Q: What does DFT (PBEsol) give for orthorhombic TiFe₂Co₂Au [Imm2] ((001)-plane biaxial strain: +2%) (remark: doubtful)?
A: The volume per atom is 12.6 Å3/atom.

Q: What does PET-OMat-S (machine-learned potential) give for K2Zn2AsSb [P-6m2]?
A: The volume per atom is 30.0 Å3/atom.

Task: estimate the r²SCAN+SOC result for orthorhombic Cu₄TiTe₂S₂ [Fmm2].
Answer: volume per atom 20.4 Å3/atom

Task: estimate the HSE06 hybrid DFT result for MoPt2-type VPt₂ [Immm].
Answer: volume per atom 14.2 Å3/atom
In the lab, VPt2 (Immm) shows a volume of 14.39 Å³/atom (diffraction).

Q: What does DFT (PBEsol) give for rhombohedral CaAl₂P₂ [R3̄m]?
A: The volume per atom is 21.0 Å3/atom.

Q: What does DFT-LDA give for cubic MgHfAgZn [F4̄3m]?
A: The volume per atom is 16.9 Å3/atom.

Q: What does DFT (PBEsol) give for tetragonal ordered Ga₀.₅Al₀.₅N [P4̄m2] (P = 7.5 GPa)?
A: The volume per atom is 10.5 Å3/atom.

Task: estimate the r2SCAN meta-GGA result for tetragonal NiPtB₂ [I4̄m2] (P = 4.5 GPa).
Answer: volume per atom 12.1 Å3/atom

Q: What does r²SCAN0+SOC give for tetragonal Ba₄SbBiO [I4mm]?
A: The volume per atom is 37.0 Å3/atom.

Task: estimate the HSE06+D3(BJ) result for triclinic Po₃Se₂S₄ [P1].
Answer: volume per atom 25.7 Å3/atom

Task: estimate the PET-OMAD-S (machine-learned potential) result for PdCuZn2 [P4/mmm] (remark: doubtful: it relaxed to a cell whose proportions differ from the given one's by over 8%).
Answer: volume per atom 13.0 Å3/atom

Task: estimate the DFT-LDA result for tetragonal ordered ZrW₀.₅Mo₀.₅ [P4mm].
Answer: volume per atom 17.9 Å3/atom